Calculated properties

Mn3Zn [I4/mmm] by r²SCAN => magnetization M 0.6 μB/atom
zinc tin arsenide (ZnSnAs2) [I-42d, tetragonal], using the ZnGeAs2 cell parameters by GGA-PBEsol => average distance from each atom to its closest neighbor 2.399 Å, average of the 4 shortest interatomic distances from the Sn site 2.540 Å
VSn2Se6 [P-3m1, trigonal] by rev-vdW-DF2 (remark: doubtful: it includes the strain energy of another functional's geometry) => formation energy -0.4 eV atom⁻¹
alpha-titanium by rev-vdW-DF2 => mean atomic volume 17 A^3/atom; vs measured: volume = 17.66 Å³/atom (diffraction)
Pb2SeTe [R-3m] by r²SCAN => formation energy -0.6 eV atom⁻¹
Sr2TiSnO6 [I4/m], +1.6% uniaxial strain along [100] by r2SCAN+rVV10 => calculated electronic band gap 3.6 eV
hexagonal rhenium diboride, -2% strain applied along the [1-100] axis by r²SCAN => calculated electronic band gap 0.0 eV
Sc2GaN3 [C2/m, monoclinic] by LDA => formation energy -1.6 eV atom⁻¹
La3YTi4O12 [Im-3m, cubic] by LDA => calculated electronic band gap 0.0 eV
IrAl2 [Fm-3m, cubic] by MACE-MPA-0 (machine-learned potential) => lowest zone-centre optic mode frequency (negative when imaginary) 221.3 1/cm
TiSnSe2Te2, atomically thin sheet by rev-vdW-DF2 => DOS within ~0.2 eV of EF 0.342 states/eV per atom
ZrTi6N7 [C2/m], +1.6% biaxial strain in the (001) plane, other dimensions held by r²SCAN => average distance from each atom to its closest neighbor 2.126 Å, shortest Ti nearest-neighbour distance 2.081 Å, distance from titanium to the furthest atom in its first coordination sphere 2.251 Å
cubic lead hafnate [Pm-3m, cubic] by GGA-PBE => isotropic aggregate VP 5.270 km s⁻¹, aggregate shear-wave velocity VS 2.927 km s⁻¹, θD from elastic constants 399.5 K
Ga5PAs4 [R3m] by GGA-PBEsol => mean atomic volume 22 A^3/atom
LiAg2 [P2/m, monoclinic], +1.5% strain applied along the [010] axis by LDA => distance from lithium to the furthest atom in its first coordination sphere 3.176 Å, avg. transverse strain εT -0.768 %
orthorhombic BTO by PBEsol+U (remark: doubtful) => mean atomic volume 13 A^3/atom; vs measured: volume = 12.87 Å³/atom (diffraction)
MgMnPCl [R3m, rhombohedral] by PBE+D3(BJ) (remark: not the ground state) => mean atomic volume 19 A^3/atom
ordered In0.5Al0.5Sb [P-4m2, tetragonal] by GGA-PBEsol => ρ 5.024 g cm⁻³, average distance from each atom to its closest neighbor 2.717 Å, a-axis length 4.484 Å, c-axis length 6.333 Å, shortest In–X distance (X any atom) 2.805 Å
L12 Ni3Fe [Pm-3m, cubic], at 5 GPa by GGA-PBEsol => magnetization M 1.2 μB/atom; vs measured: Ni3Fe (Pm-3m) at ambient pressure: saturation moment per atom = 1.183 μB (magnetic induction)
Tl4Ga4SSe7 [P3m1] by LDA (remark: doubtful: it includes the strain energy of another functional's geometry) => formation energy -0.3 eV atom⁻¹
SnSi3C2Ge2 [Cm, monoclinic], under biaxial strain of +0.5% in the (010) plane by GGA-PBE => a-axis length 16.39 Å, b 3.052 Å, c-axis length 5.330 Å, ρ 4.666 g cm⁻³, average distance from each atom to its closest neighbor 2.093 Å, shortest Ge nearest-neighbour distance 2.506 Å
SrBi2O4, sheet by PBE+D3 => E_vac − E_CBM 1.9 eV
SnSi2Ge3 [Imm2, orthorhombic], ε_biax = +2.4% in the (001) plane, all other strains zero by GGA-PBE => strain energy 11.92 meV per atom, average of the two in-plane principal stresses (tension taken as positive) 3.059 GPa
cubic barium zirconate, -0.8% strain applied along the [110] axis by r²SCAN (remark: doubtful) => directional harmonic mean hole mass ⟨1/mh*⟩⁻¹ 1.216 m0